Compound, Symmetry, System, Theory, Remark, Mean atomic volume [Å3/atom], measured
ordered CsPbBr₁.₅I₁.₅, "Pmmm, no. 47", -, r2SCAN, -, 46.5, -
ordered SrHf₀.₅Ti₀.₅O₃, "Pmm2, no. 25", -, r2SCAN, -, 13.0, -
ordered GeS₁.₅Se₀.₅, "P3m1, no. 156", -, PET-OMAD-S+D3(BJ) (machine-learned potential), -, 18.7, -
ZrSi (zirconium monosilicide), "Cmmm, no. 65", -, LDA, -, 17.1, ZrSi (Cmcm): volume = 17.49 Å³/atom (diffraction)
Al₃P₂As, "P3m1, no. 156", -3.6% biaxial strain in the (0001) plane, PBEsol, -, 20.2, -
AlAs (aluminum arsenide), -, +0.8% biaxial strain in the (110) plane, CHGNet 0.3.0 (machine-learned potential), -, 23.7, unstrained AlAs (F-43m): volume = 22.67 Å³/atom (diffraction)
LaAsO₄ (lanthanum arsenate), "I4₁/amd, no. 141", at 16 GPa, PBE+D3(BJ), -, 13.7, -
PdNiGe2, P21/m, -1% biaxial strain in the (001) plane, PET-MAD-S 1.6 (machine-learned potential), -, 14.7, -
Ge3N4, P31c, -, SevenNet-l3i5 (machine-learned potential), -, 12.8, -
SrTiO₃ (strontium titanate), "P4mm, no. 99", +1.6% biaxial strain in the (001) plane, MACE-MPA-0 (machine-learned potential), doubtful: the cell's symmetry or starting geometry may have kept it from a lower structure, 12.5, unstrained SrTiO3 (Pm-3m): volume = 11.91 Å³/atom (diffraction)
nickeline (nickel arsenide), -, started as P63/mmc, PBEsol, -, 13.9, volume = 14.07 Å³/atom (diffraction)
ordered Si₀.₅Ge₀.₅, "I4̄m2, no. 119", -, r2SCAN, -, 16.9, -